First-principles data

In experiments on URhGa (P-62m), the saturation moment per atom is 0.39 μB (1.8 K, spontaneous magnetisation along c). URhGa in P-62m, no. 189 was studied in r2SCAN, where its net moment equals 0.00 μB per atom. The (10-12) surface plane of Lu<sub>8</sub>Y<sub>7</sub>SbO<sub>24</sub> in P-3m1, no. 164 was studied in r2SCAN, where its surface energy equals 1.50 J/m². Within PBEsol, the (100) surface of Sr4Ir6O19 in I23 is found to have a surface energy of 0.98 J/m². The (210) surface plane of orthorhombic MoRuP was studied in r2SCAN+rVV10, where its surface energy equals 2.41 J/m². Ho<sub>6</sub>FeBi<sub>2</sub> in P-62m, no. 189 was studied in r2SCAN+rVV10, where its energy of formation equals -0.52 eV per atom. A neutral vacant Bi site (Va<sub>Bi</sub>) in Ba<sub>2</sub>BiFeS<sub>5</sub> in Pnma, no. 62 (Bi-rich) was studied in r2SCAN+rVV10, where its defect formation energy equals 2.81 eV. Within r2SCAN+rVV10, Rh<sub>7</sub>VSe<sub>36</sub>Cl<sub>24</sub> in P1, no. 1 is found to have a shear modulus of 9 GPa and a Young's modulus of 23 GPa. Ga<sub>5</sub>As<sub>3</sub>Te<sub>3</sub> in Pmm2, no. 25 was studied in HSE06, where its calculated least direct gap equals 0.35 eV and its calculated band gap with spin-orbit coupling equals 0.33 eV.